{"formula": "monoclinic GeSi2O6", "sg": "C2, #5", "case": "nitrogen-on-oxygen substitution (NO) (site 1 of 3), 4.17% N doping", "xc": "DFT (PBE)", "net spin magnetic moment per cell [Bohr magnetons]": 1, "largest local spin magnetic moment μ_spin [Bohr magnetons]": 0.542}
{"formula": "TiGeO4", "sg": "Cmmm", "case": "(010) surface, 9.8 Å film", "xc": "rigid-ion Morse (force field)", "E_surf [J m-2]": 1.77}
{"formula": "NiAs-type NiTe", "sg": "P63/mmc", "case": "(10-10) surface, 10.3 Å film", "xc": "WC", "DOS within ~0.2 eV of EF [states/eV per atom]": 0.647}
{"formula": "tetragonal Ti2Pb2CaSr3O12", "sg": "P-4, #81", "xc": "DFT (PBEsol)", "mean atomic volume [Å^3/atom]": 13.0}
{"formula": "CsK3Ta2Cl12", "sg": "P-4m2", "xc": "DFT (PBE)", "mean atomic volume [Å^3/atom]": 29.7}
{"formula": "tetradymite-type Sb2SeTe2", "case": "biaxially strained by +2% in the (0001) plane", "experimental value": "unstrained Sb2SeTe2 (rhombohedral tetradymite, R-3m): a = 4.178, c = 29.896 Å (300 K, hexagonal setting, powder XRD)", "xc": "PBE+D3(BJ)", "a-axis lattice constant [Å]": 4.272, "unit-cell parameter c [Å]": 28.66}
{"formula": "tetragonal Al3Li", "sg": "I4/mmm, #139", "case": "(100) slab, film 6.1 angstroms in thickness", "xc": "DFT (PBE)", "E_surf [J m-2]": 0.90}
{"formula": "BeCd2Te3", "sg": "Imm2", "xc": "r2SCAN meta-GGA", "mean electronic dielectric constant ε∞": 7.406, "orientationally averaged refractive index in the long-wavelength limit": 2.721}
{"formula": "B2 FeCo", "sg": "Pm-3m, #221", "case": "(110) slab, film 6.0 angstroms in thickness", "xc": "DFT (PBEsol)", "magnetic moment [μ_B/atom]": 2.29}
{"formula": "rhombohedral Al4Cd", "sg": "R-3m, #166", "case": "(10-11) slab, film 5.0 angstroms in thickness", "xc": "SevenNet-0 (machine-learned potential)", "E_surf [J m-2]": 0.58}
{"formula": "orthorhombic WTaSi4", "sg": "Cmmm, #65", "case": "(010) slab, film 4.0 angstroms in thickness", "xc": "r2SCAN meta-GGA", "E_surf [J m-2]": 2.38}
{"formula": "orthorhombic TaTiSi4", "sg": "F222, #22", "xc": "RPBE", "remark": "doubtful: it includes the strain energy of another functional's geometry", "formation energy [eV atom⁻¹]": -0.47}